DFT results

r²SCAN predicts that monoclinic Tl2Cu(SeO4)2·6H2O (space group P21/c, #14) has a magnetic moment on the copper atom of 0.75 μB.
r2SCAN+rVV10 gives CuPS3 (space group R-3) a magnetic moment on the copper atom of 0.39 μB and a magnetic moment on the sulfur atom of 0.11 μB.
r²SCAN predicts that cubic Bi12NiO20 (space group I23, #197) has a magnetic moment on the nickel atom of 1.96 μB.
r²SCAN gives orthorhombic MnNiGe (space group Pnma) a magnetic moment on the manganese atom of 3.53 μB and a magnetic moment on the germanium atom of -0.11 μB. In experiments on MnNiGe (Pnma), the ordered moment is 2.75 μB (for Mn).
r²SCAN predicts that tetragonal Sr3FeRhO7 (space group I4mm, #107) has a magnetic moment on the iron atom of 3.09 μB and a magnetic moment on the rhodium atom of 0.59 μB.
r2SCAN+U gives orthorhombic BiMoO4 (space group Cmcm, #63) a magnetic moment on the molybdenum atom of 0.64 μB.
r2SCAN+rVV10 gives Ba2PdAl (space group R3m) a magnetic moment on the palladium atom of 0.07 μB and a magnetic moment on the aluminum atom of 0.04 μB.
r²SCAN gives rhombohedral Sr3Cr2O8 (space group R-3m, #166) a magnetic moment on the chromium atom of 0.75 μB.
r²SCAN predicts that orthorhombic YTiO3 has a magnetic moment on the titanium atom of 0.65 μB. In experiments on it, the ordered moment is 0.77 μB (powder, for Ti, low temperature, neutron diffraction).
r2SCAN+U predicts that monoclinic Sr2FePtO6 (space group P21/c, #14) has a magnetic moment on the iron atom of 3.93 μB and a magnetic moment on the platinum atom of 0.43 μB.
r2SCAN+U gives A-site-ordered BaLaMn2O6 a magnetic moment on the manganese atom of 3.14 μB.
r2SCAN+U gives orthorhombic YTi2O5 (space group Pmmn, #59) a magnetic moment on the titanium atom of 0.33 μB.
r2SCAN+U+rVV10 gives trigonal MnSn2F6 (space group P-3m1, #164) a magnetic moment on the manganese atom of 4.28 μB.
r²SCAN predicts that hexagonal LaCo4Zn (space group P-6m2, #187) has a magnetic moment on the lanthanum atom of -0.26 μB and a magnetic moment on the zinc atom of -0.06 μB.
r²SCAN gives cubic LaMn7O12 a magnetic moment on the oxygen atom of 0.03 μB.
r2SCAN+rVV10 predicts that PuI2 (space group P63mc) has a magnetic moment on the plutonium atom of 5.42 μB.
r2SCAN+rVV10 predicts that rhombohedral Ba2AgAl (space group R3m, #160) has a magnetic moment on the aluminum atom of -0.06 μB.
r2SCAN+rVV10 predicts that CrP2Se6 (space group R3) has a magnetic moment on the chromium atom of 2.73 μB.
r2SCAN+rVV10 predicts that trigonal EuTc2O8 (space group P-3m1, #164) has a magnetic moment on the europium atom of 6.43 μB and a magnetic moment on the technetium atom of 0.09 μB.
r²SCAN predicts that monoclinic Ca2RuO4 (space group P21/c, #14) has a magnetic moment on the ruthenium atom of 1.12 μB. In experiments on Ca2RuO4 (S-Pbca (insulating)), the ordered moment is 1.3 μB (for Ru, neutron powder diffraction).
r2SCAN+rVV10 gives monoclinic In2NpBr4F2 (space group C2/m, #12) a magnetic moment on the neptunium atom of 2.54 μB.
r²SCAN predicts that β-V2O(PO4) (space group I41/amd, #141) has a magnetic moment on the vanadium atom of 1.91 μB. Measurements on V2O(PO4) (C2/c) find an ordered moment of 1.2 μB (single crystal, for V, 4 K, single-crystal neutron diffraction).
r²SCAN gives Ca2CoRhO6 (space group P-1) a magnetic moment on the cobalt atom of 0.47 μB and a magnetic moment on the rhodium atom of 0.62 μB.
r2SCAN+U+rVV10 predicts that CrI2Cl (space group C2/m) has a magnetic moment on the chromium atom of 2.92 μB and a magnetic moment on the iodine atom of -0.10 μB.